At the GGA-PBEsol level, cubic CsGeCl3 shows a volume of 28.3 Å³ per atom.
According to LDA, Sr2SnPbO6 (space group I4/m, no. 87) has a volume of 13.8 Å³ per atom.
According to rVV10, VNbS4 (space group P-6m2, no. 187) ((0001) in-plane biaxial strain of -2.4%) has a volume of 18.4 Å³ per atom.
According to SevenNet-0 (machine-learned potential), InGa5As3Sb3 (space group Cm) has a volume of 27.7 Å³ per atom.
According to PET-OMat-S (machine-learned potential), LiScSTe (space group Pmm2) (-3% biaxial strain in the (001) plane) has a volume of 22.0 Å³ per atom.
At the LDA level, TiTaC2 (space group P4/mmm, no. 123) shows a volume of 10.3 Å³ per atom.
In the lab, ZnS (P63mc) shows a volume of 19.81 Å³/atom (diffraction). At the PBE+D3 level, 2H-ZnS shows a volume of 19.9 Å³ per atom.
According to LDA, Cd2SSe (space group R3m, no. 160) has a volume of 25.7 Å³ per atom.
At the GGA-PBEsol level, In5AlP4As2 (space group P3m1) (-1% biaxial strain in the (0001) plane) shows a volume of 25.0 Å³ per atom.
At the GGA-PBE level, CuSbF4 (space group Cmmm, no. 65) (under 12 GPa pressure) shows a volume of 13.4 Å³ per atom.
According to PET-OMAD-S (machine-learned potential), Y2ScGaAlN5 (space group Cm, no. 8) (+0.75% uniaxial strain parallel to [100]) has a volume of 11.7 Å³ per atom.
Measurements on unstrained Nb (Im-3m) find a volume of 18.07 Å³/atom (diffraction). According to EAM (force field), Nb ((001) in-plane biaxial strain of -1.5%) has a volume of 17.9 Å³ per atom.
At the GGA-PBEsol level, layered perovskite Sr2MoO4 (space group I4/mmm, no. 139) ((100) in-plane biaxial strain of +1.6%) shows a volume of 14.1 Å³ per atom.
At the PET-OMAD-S (machine-learned potential) level, SnSi4C5 (space group Cm) (-0.5% uniaxial strain along [010]) shows a volume of 11.3 Å³ per atom.
At the PET-OMAD-S (machine-learned potential) level, ZrTi3Si4 (space group Pm, no. 6) ((001) in-plane biaxial strain of +3.6%) shows a volume of 15.9 Å³ per atom.
At the GGA-PBE level, TaVN2 (space group P-6, no. 174) shows a volume of 10.5 Å³ per atom.
In the lab, Sn (I41/amd) shows a volume of 27.05 Å³/atom (diffraction). According to PBE+D3(BJ), fcc Sn has a volume of 27.4 Å³ per atom.
Experimentally, BaTiO3 (Pm-3m) has a volume of 13.61 Å³/atom (diffraction). At the LDA level, cubic BaTiO3 (space group Pm-3m, no. 221) shows a volume of 12.3 Å³ per atom.
Experiment gives NaH2N (Fddd) at ambient pressure a volume of 11.79 Å³/atom (diffraction). According to GGA-PBEsol, NaH2N (space group I-4, no. 82) (under 2 GPa pressure) has a volume of 10.9 Å³ per atom.
According to GGA-PBE, TaNb2C3 (space group P-3m1) (+1.2% uniaxial strain along [0001]) has a volume of 11.3 Å³ per atom.
In experiments on unstrained TiSe (P63/mmc), the volume is 17.06 Å³/atom (diffraction). At the SevenNet-l3i5 (machine-learned potential) level, TiSe (space group P63/mmc, no. 194) ((0001) in-plane biaxial strain of +1.2%) shows a volume of 17.5 Å³ per atom.
At the r2SCAN+D3(BJ) level, TaPI (space group P-6m2, no. 187) shows a volume of 23.2 Å³ per atom.
According to GGA-PBE, PtPd2NiGe4 (space group Pm, no. 6) has a volume of 16.0 Å³ per atom.
According to GGA-PBEsol, Ti2TaVS8 (space group Cmm2) has a volume of 18.7 Å³ per atom.
At the PBE+U level, CrSb3Fe2O9 (space group C2/m) shows a volume of 12.8 Å³ per atom.
According to vdW-DF-C09, Ru4Rh2CoCuAl8 (space group Cmmm, no. 65) has a volume of 13.2 Å³ per atom.
At the WC level, Hf3NbO8 (space group Amm2, no. 38) ((001) in-plane biaxial strain of +2.25%) shows a volume of 11.2 Å³ per atom.
According to LDA, Ba2ZrTiSe6 (space group Pmm2, no. 25) (under 1.5 GPa pressure) has a volume of 25.5 Å³ per atom.
In the lab, BaCl2 (Fm-3m) shows a volume of 32.95 Å³/atom (diffraction). At the PBE+D3(BJ) level, BaCl2 (space group P-3m1, no. 164) shows a volume of 35.0 Å³ per atom.
According to GGA-PBE, SnPbCd2Zn4Te8 (space group Pm, no. 6) ((010) in-plane biaxial strain of -1.2%) has a volume of 33.3 Å³ per atom.
According to PET-OMat-S (machine-learned potential), CdHgSSe (space group Pmm2, no. 25) has a volume of 28.4 Å³ per atom.
At the PET-OMat-S (machine-learned potential) level, NaBaHfBiO6 (space group F-43m, no. 216) shows a volume of 14.8 Å³ per atom.